According to DFT-PBEsol, NbV3O8 [P2/m] (+3.6% shear strain between [100] and [010]) has a net spin moment of 0.33 μB per atom.
According to DFT-r2SCAN, Zn2SeTe [P3m1] (-1.2% uniaxial strain along [0001]) has an average electron effective mass of 0.13 m0.
According to DFT-PBEsol, FeCo2Ni [P4/mmm] (+1% biaxial strain in the (100) plane, other dimensions held) has a computed electronic band gap of 0.00 eV.
At the DFT-PBEsol level, Ti4V3MoN4 [Pmm2] (-1.5% biaxial strain in the (010) plane) shows an electronic density of states near the Fermi level (within about 0.4 eV) of 0.638 states/eV per atom, an E_strained − E_unstrained of 8.518 meV per atom and an average in-plane stress (tensile positive) of -8.106 GPa.
According to DFT-r2SCAN, PtFe [Pm-3m] (remark: not the ground state) has a V/N of 14.2 Å³ per atom. As measured, PtFe (P4/mmm) has a volume of 13.70 Å³/atom (diffraction).
At the DFT-PBE level, a 2D sheet of molybdenum(IV) selenide (MoSe2) (-0.5% biaxial strain in its plane) shows an E_strained − E_unstrained of 0.779 meV per atom and an average in-plane stress (tensile positive) of -0.689 N/m.
According to HSE06@PBE, ordered Sn0.25Si0.75O2 [Cmmm] has a computed minimum vertical band gap of 5.390 eV.
According to DFT-PBEsol, Ge7Sn [Cm] has a calculated density of 5.368 g/cm3, an average nearest-neighbour interatomic distance of 2.474 Å, an a-axis length of 13.57 Å, a b lattice parameter of 4.090 Å, a unit cell dimension c of 7.100 Å and a lattice angle β of the conventional cell of 99.97 deg.
According to DFT-PBE, Co2NiRuSi8 [Pmm2] has a computed electronic band gap of 0.00 eV.
According to revPBE, a 2D sheet of ordered NbMo0.5W0.5S4 has a work function φ of 5.96 eV.
At the DFT (LDA) level, Al2S2Se [P-3m1] shows a computed minimum vertical band gap of 0.284 eV.
At the DFT (LDA) level, V2Al5 [P4/mbm] (-1% uniaxial strain along [100]) shows a computed electronic band gap of 0.00 eV.
At the DFT-PBE level, Ta2RuIrO8 [Cmmm] shows a V/N of 11.5 Å³ per atom.
According to DFT-PBEsol, Zr4Nb3N7 [C2/m] has an enthalpy of formation of -1.65 eV/atom.
According to PBE+D3(BJ), 8H-zinc monosulfide [P63mc] (+1.5% uniaxial strain along [0001]) has a computed electronic band gap of 1.96 eV. When unstrained ZnS (8H, P63mc) is measured, the band gap is 3.83 eV.
At the DFT-PBEsol level, a 2D sheet of Ge3S2Te3Se shows an average nearest-neighbour interatomic distance of 2.539 Å, a vertical height h between the lowest and highest atoms of 3.524 Å, an a-axis length of 6.246 Å, a b lattice parameter of 10.76 Å and a mean Ge-site bond distance (CN = 6) of 2.629 Å.